Calculated properties

formula  space group  case  method  result  measured
In2Al5AsSb4P2  Cm  -1% uniaxial strain along [100]  DFT-PBEsol  volume per atom 26.7 Å³/atom  -
MgSiBi₂  P3m1  -  r2SCAN+rVV10  electronic density of states near the Fermi level (within about 0.2 eV) 0.404 states/eV per atom; average band velocity magnitude at EF 3.454 10⁵ m/s  -
ordered Sn₀.₃₇₅Si₀.₆₂₅  P4̄3m  -  DFT-PBE  volume per atom 25.8 Å³/atom  -
EuCdGeSe₄  Ama2  -  PBE+U  cell parameter a 11.00 Å; unit-cell edge length b 10.85 Å; unit cell dimension c 6.748 Å  a = 10.752, b = 10.627, c = 6.674 Å (293 K, X-ray diffraction, on the paper's own axes)
MnP-type PtGe  Pnma  -  LDA (VWN)  electronic density of states near the Fermi level (within about 0.2 eV) 0.274 states/eV per atom  -
Ag₂PbSnS₄  C2/m  -  DFT-PBEsol  density ρ 6.891 g cm⁻³; mean nearest-neighbor separation 2.671 Å; cell parameter a 12.47 Å; unit-cell edge length b 3.872 Å; unit cell dimension c 6.810 Å; β angle of the conventional unit cell 101.0 deg  -
hexagonal LiO  -  biaxial ε∥ = +1.5%, (0001) plane  DFT (LDA)  ε∞ (isotropic average) 3.192; static refractive index n(0) averaged over directions 1.787; refractive index difference ne − no 0.321  -
ordered Sc₀.₇₅Ga₀.₂₅N  P3m1  lattice parameters set to In₃GaN₄ values  DFT-PBEsol  calculated E_gap 2.20 eV  -
W₃Ru₈Al  R3m  -  DFT-r2SCAN  electronic density of states near the Fermi level (within about 0.4 eV) 1.131 states/eV per atom  -
Cu₂InGaO₄  C2/m  under 7.5 GPa pressure  DFT-r2SCAN  calculated minimum direct band gap 1.232 eV  -
LiPrTl₂  R3̄m  -3.6% biaxial strain in (101̄0), no Poisson relaxation  DFT-PBE  electronic density of states near the Fermi level (within about 0.4 eV) 1.593 states/eV per atom; maximum local spin moment 2.115 Bohr magnetons; strain energy per atom 39.81 meV per atom; average in-plane stress (tensile positive) -3.401 GPa  -
TiWO₅  Pmn2₁  +1.5% shear deformation between [010] and [100]  DFT-PBEsol  calculated minimum direct band gap 1.325 eV  -
ordered Mg₀.₅Zn₀.₅O  C2/c  -  DFT-r2SCAN  calculated E_gap 2.97 eV  Mg0.5Zn0.5O (alloy): band gap 4.5 eV (film)
Li₂CuSn  F4̄3m  -  DFT-PBEsol  electronic density of states near the Fermi level (within about 0.2 eV) 0.254 states/eV per atom; average band velocity magnitude at EF 10.05 10⁵ m/s  -
TaNb₂N₃  P6̄2m  -  DFT-r2SCAN  volume per atom 10.8 Å³/atom  -
AgCuAl₂  P4mm  lattice parameters set to AgCuIn₂ values  DFT (LDA)  electronic density of states near the Fermi level (within about 0.2 eV) 0.425 states/eV per atom  -
tetragonal SrHfO3  I4/mcm  -  DFT (LDA)  volume per atom 13.2 Å³/atom  -
L10 MnPd  P4/mmm  +3% shear strain between [100] and [001]  WC  electronic density of states near the Fermi level (within about 0.4 eV) 0.481 states/eV per atom; maximum local spin moment 3.810 Bohr magnetons  unstrained MnPd (CuAuI type, P4/mmm): ordered moment 4.4 μB (for Mn, 298 K, neutron diffraction)
ordered Hf₀.₂₅Ti₀.₇₅O₂  C2/m  uniaxial [001] strain of -0.75%  GFN1-xTB (tight binding)  hole effective mass (harmonic mean over directions) 0.802 mₑ; strain energy per atom 0.220 meV per atom; applied uniaxial stress (σ > 0 for tension) -0.944 GPa  -
Sn2ZrTiO6  P4mm  -  SCAN  conduction-band effective mass 0.35 mₑ  -
YSc₂N₃  P3̄m1  uniaxial strain ∥ [0001]: +2%, transverse dimensions constant  PBEsol0  calculated E_gap 1.56 eV  -
Rb2TiCl4Br2  Imm2  -  DFT-PBEsol  volume per atom 28.6 Å³/atom  -
Be₂ZnF₆  C222  -  DFT-PBEsol  volume per atom 15.0 Å³/atom  -
L1₂-ordered Pt₃Ag  -  +1.5% biaxial strain in (110), no Poisson relaxation  PET-OMat-S (machine-learned potential)  lowest zone-center optical phonon frequency (negative if imaginary) 101.3 cm^-1  -